crystal	symmetry	functional	result	experiment
CoGa4	Im-3m	r2SCAN	max. atomic moment 0.93 μB; magnetic polarization J 0.15 T; unsigned degree of spin polarisation at EF 13 %; magnetic energy difference ΔE = E_other − EFM (lowest-energy other order) 72 meV per magnetic atom	-
YAl2	Fd-3m	PBE	G 61 GPa; Young's modulus (Y) 146 GPa	-
TlLuS2	R-3m	r2SCAN	formation energy from the elements -1.7 eV atom⁻¹	-
LaRuGe3	I4mm	r2SCAN	bulk modulus B 105 GPa	-
Ti2V3N2H4	I4/mmm	PBE	bulk modulus B 209 GPa	-
K2TlLa3Se6	C2/m	r²SCAN+rVV10	ρ 5.11 g/cm³; formation energy ΔEcp relative to the most competing phases -1 meV per atom; atomisation energy per atom 4.70 eV atom⁻¹	-
LaAuTe	P-62m	PBE	formation energy from the elements -1.2 eV atom⁻¹	-
K2HgTe	Fm-3m	r²SCAN+rVV10	ρ 4.90 g/cm³; formation energy ΔEcp relative to the most competing phases 3 meV per atom; atomisation energy per atom 2.17 eV atom⁻¹	-
Te6BrCl2	Cm	HSE06+D3	calculated Eg 1.1 eV	-
BiMnO3	R3m	r²SCAN+U+rVV10	calculated Eg 0.0 eV	BiMnO3 (monoclinic distorted perovskite, C2/c): band gap = 0.9 eV (powder, soft X-ray emission and absorption)
GaF3	R-3c	r²SCAN+rVV10	bulk modulus B 52 GPa	bulk modulus = 28 GPa (powder, angle-dispersive X-ray diffraction up to 10 GPa)
V2CAs	P6_3/mmc	PBE	ρ 6.58 g/cm³; formation energy ΔEcp relative to the most competing phases -23 meV per atom; atomisation energy per atom 5.94 eV atom⁻¹; electronic density of states at the Fermi level N(EF) 0.70 per eV per atom	density = 6.63 g/cm³ (theoretical density from lattice parameters)